Computed values

When Na₂La₂Ti₃O₁₀ (sodium lanthanum titanium oxide) [I4/mmm] (at 2 GPa) is calculated with PET-OMat-S (machine-learned potential), the V/N is 13 Å3/atom. Measurements on Na2La2Ti3O10 (I4/mmm) at ambient pressure find a volume of 12.36 Å³/atom (diffraction).

We ran r2SCAN on the Pd-Ag-Cu-Sn compound Pd₃AgCu₂Sn₂ [Pm] (+1.6% biaxial strain in the (001) plane) and found that its V/N is 16 Å3/atom.

We ran HSE06@PBE on anti-Ruddlesden-Popper Ca₄Sb₂O (on the lattice of Ca4Bi2O) and found that its calculated minimum direct energy gap is 2.056 eV.

When NbWCN [P3m1] (+2.25% biaxial strain in the (0001) plane) is calculated with PBE, the V/N is 11 Å3/atom.

We ran r2SCAN on NbSi₂O₆ [C222] and found that its electronic density of states near the Fermi level (within about 0.2 eV) is 0.296 states/eV per atom.

We ran MACE-MPA-0 (machine-learned potential) on Co₂Ni₂SiGe₃ [Pm] (-2% uniaxial strain along [010]) and found that its strain energy per atom is 0.860 meV atom⁻¹ and its stress along the uniaxial loading direction (positive for tension) is -1.058 GPa.

When Cs₂Ge₂Cl₃Br₃ [P4̄m2] (at 1.5 GPa) is calculated with PBEsol, the calculated band-gap energy is 0.5 eV.

We ran PBEsol+SOC on the Li-In compound LiIn [R3̄m] and found that its calculated band-gap energy is 0.0 eV.